DFT results

PET-OMat-S (machine-learned potential) gives Re2SiGe (space group P21) (remark: without LO-TO splitting) a highest Γ-point phonon frequency of 427 cm^-1. PET-OMat-S (machine-learned potential) predicts that a (001)-oriented surface of Mn (manganese) (space group Fm-3m) (t_film = 7.0 Å) has a surface energy σ of 2.52 J/m². WC gives the (110) zinc-blende boron phosphide surface (t_film = 6.4 Å) a VBM depth below vacuum of 5.76 eV. DFT-PBE predicts that substitutional C on the Ge site (CGe) (next to 1 Ge and 3 Si) in SiGe (space group P2/m) (1 in every 12 substituted) has a theoretical HOMO-LUMO gap of 0.021 eV. DFT-PBE predicts that the (11-20) surface of MoRu (space group P-6m2) (8.3 Å film) has a mean nearest-neighbour (NN) spacing of 2.594 Å, a vertical distance between the film's topmost and bottommost nuclei of 6.662 Å and a shortest nearest-neighbor distance of 2.555 Å. PBE0@PBE predicts that a sheet of Hf2ZrS3Se3 has a CBM depth below vacuum of 4.27 eV. Measurements on IrSi (Pnma) find a volume of 13.99 Å³/atom (diffraction). DFT-r2SCAN predicts that IrSi (space group P213) has a V/N of 13.3 Å3/atom. DFT-PBEsol predicts that the (11-20) TaW2C3 surface (space group P-6m2) (t_film = 4.4 Å) has a mean nearest-neighbour (NN) spacing of 2.080 Å, a vertical distance between the film's topmost and bottommost nuclei of 2.845 Å and a shortest nearest-neighbor distance of 2.035 Å. r2SCAN+D3(BJ) gives a nanosheet of InGaS2 (space group R3m) (layer number N = 1) a ΔHf of -0.70 eV per atom. DFT (LDA) predicts that substitutional C on the N site (CN) (next to 4 Ga) in InGa2N3 (space group I-4m2) (doped with 6.67% carbon, biaxially strained by +2% in the ordered crystal's own (001) plane) (remark: doubtful: the moment doesn't fit the electron count, so bands are partly filled on this k-mesh) has a net μ_spin per cell of 0.704 Bohr magnetons and a largest local magnetic moment (spin contribution) of 0.214 Bohr magnetons. DFT-PBEsol predicts that the (110) L10 PdPt surface (t_film = 17.5 Å) has an electronic DOS in a window of about ±0.2 eV centered on the Fermi energy of 1.838 states/eV per atom. AM05 predicts that Pt2GeSi (space group Pmc2_1) has an electronic DOS in a window of about ±0.2 eV centered on the Fermi energy of 0.233 states/eV per atom. Measurements on bulk AlP (F-43m) find a band gap of 2.45 eV (300 K, indirect absorption edge). DFT-PBEsol predicts that the (10-10) surface of wurtzite AlP (space group P63mc) (13.5 Å film) has a theoretical energy band gap of 1.64 eV. DFT-PBE gives a neutral Be vacancy (12-fold site) in Be12Ti (space group C2/m) (26-atom cell, Ti-rich) (remark: doubtful: it includes the strain energy of another functional's geometry) an energy of formation of 1.47 eV. PBE+D3(BJ) predicts that Ca2CuO2Br2 (space group I4/mmm) has a ΔHf of -2.06 eV per atom. DFT-r2SCAN predicts that a nanosheet of ZrSnS4 (space group P2/m) (number of layers: 2) has a CBM depth below vacuum of 6.38 eV. DFT-PBE gives a neutral Si vacancy defect (VSi) (8-fold site) in Sr5Si3 (space group Fmmm) (32 atoms per supercell) an electronic DOS in a window of about ±0.4 eV centered on the Fermi energy of 0.486 states/eV per atom. rSCAN predicts that Mg3TeO6 (magnesium orthotellurate) (space group R-3) has a theoretical energy band gap of 3.73 eV. Experimentally, Ge2SSe (alloy, Pnma) has an ionisation energy of 5.6 eV (XPS). vdW-DF-cx gives a sheet of Ge2SSe (space group P21/m) (2 layers) a VBM depth below vacuum of 4.74 eV. DFT-r2SCAN predicts that a neutral Si-on-Ge antisite (SiGe) (site 1 of 2) in Ge3SiO8 (space group C2) (relative to the pure elements, supercell of 24 atoms) (remark: doubtful) has an energy of formation of -3.81 eV. When CdTe (F-43m) is measured, the ionisation energy is 5.8 eV. DFT-PBEsol gives the (11-20) surface of wurtzite CdTe (space group P63mc) (6.9 Å film) a VBM depth below vacuum of 5.48 eV. DFT-PBE predicts that the (11-20) AlBAs2 surface (space group R3m) (t_film = 3.7 Å) has a theoretical min. direct gap of 1.498 eV. DFT (LDA) gives Cd2SiO4 (cadmium orthosilicate) (space group Pbam) a ΔHf of -1.98 eV per atom. PBE0@PBE gives a neutral Mg vacancy defect (VMg) in a sheet of Mg2SnBr6 (27 atoms per supercell) a VBM depth below vacuum of 7.33 eV.